Within r2SCAN, LaFeSi3 in I4mm is found to have a length of lattice vector a of 4.166 Å, a c of 9.766 Å, a mass density of 5.465 g/cm³ and a mean nearest-neighbor separation of 2.421 Å.
Within PBEsol, HP3-SiS2 (+0.5% uniaxial strain parallel to [100]) is found to have a volume per atom of 22 Å3/atom. In experiments on unstrained SiS2 (I-42d), the volume is 21.34 Å³/atom (diffraction).